Computed values

## CrCaO₃ in Pnma, orthorhombic
r2SCAN meta-GGA results
maximum local magnetic moment: 1.57 μB
μ_0M_s: 0.00 T
E(lowest non-FM order) − E(FM): -24 meV per magnetic atom
experiment: ordered moment 1.2 μB (perovskite, for Cr, quoted experimental value)

## Cs2PbHgF6 in Fm-3m
r2SCAN+rVV10 results
formation energy: -2.49 eV per atom

## CoLuSi₂ in P6₃/mmc, hexagonal
r2SCAN meta-GGA results
cell volume per atom: 15.0 Å^3/atom

## Gd4PdAs4 in R3m
r2SCAN meta-GGA results
remark: the magnetic order is undecided
maximum local magnetic moment: 7.04 μB
μ_0M_s: 0.00 T
magnitude of the spin polarisation P at the Fermi energy: 0.0 %
E(lowest non-FM order) − E(FM): -3 meV per magnetic atom

## SmAsO₄ in I4₁/amd, tetragonal
r2SCAN meta-GGA results
density: 5.78 g/cm3
signed distance to the hull of all other phases (positive above): -257 meV per atom

## mitrofanovite Pt₃Te₄ in R3̄m, rhombohedral
DFT (PBE) results
cell volume per atom: 24.7 Å^3/atom
experiment: volume 23.21 Å³/atom (diffraction)

## TlHgSi₅As₃ in R3m, rhombohedral
r2SCAN+rVV10 results
modulus of rigidity: 19 GPa
modulus of elasticity: 47 GPa

## KFeIO6 in P312
HSE06 hybrid DFT results
theoretical smallest valence-to-conduction band separation at the same k-point: 3.40 eV

## AlInSi₂O₆ in Fmm2, orthorhombic
r2SCAN meta-GGA results
density: 2.81 g/cm3
signed distance to the hull of all other phases (positive above): 46 meV per atom
atomization energy per atom: 5.99 eV per atom

## Au₃LuCl₆ in R3̄, rhombohedral
r2SCAN meta-GGA results
formation energy: -1.18 eV per atom

## Ca2PF in R-3m
r2SCAN meta-GGA results
net spin moment: 0.00 Bohr magnetons per atom

## rock-salt MnN
DFT (PBE) results
density: 6.41 g/cm3
signed distance to the hull of all other phases (positive above): 81 meV per atom
atomization energy per atom: 4.81 eV per atom
density of states at the Fermi energy: 0.37 per eV per atom